We ran DFT (PBE) on CsPrS2 [P6_3/mmc, No. 194] and found that its calculated density is 4.36 g/cm3 and its decomposition energy (negative if stable) is -139 meV atom⁻¹.
When Bi2WO6 [C2/m, No. 12] is calculated with r2SCAN meta-GGA, the atomic volume is 13.8 Å³ per atom. Measurements on Bi2WO6 (C2/m) find a volume of 14.40 Å³/atom (diffraction).
When LiSnTe2 [I4_1/amd, No. 141] is calculated with r2SCAN meta-GGA, the atomic volume is 27.8 Å³ per atom.
When BaPbO2 [Cc, No. 9] is calculated with r2SCAN meta-GGA, the calculated minimum vertical gap between the valence and conduction bands is 2.45 eV.
When Cs2Sn2Se5 [C2, No. 5] is calculated with HSE06 hybrid DFT, the calculated band gap Eg is 2.21 eV.
When HgMnWBr7 [C2/m] is calculated with r2SCAN+U+rVV10, the calculated density is 5.47 g/cm3 and the decomposition energy (negative if stable) is 38 meV atom⁻¹.
We ran r2SCAN meta-GGA on Cs3InSn4 [Pmn2_1, No. 31] and found that its magnetization M is 0.00 Bohr magnetons per atom.
When Sr3LaNi2O8 [Amm2] is calculated with r2SCAN meta-GGA, the calculated density is 6.02 g/cm3, the decomposition energy (negative if stable) is -5 meV atom⁻¹, the atomization energy per atom is 5.41 eV/atom and the total DOS at the Fermi energy is 0.06 per eV per atom.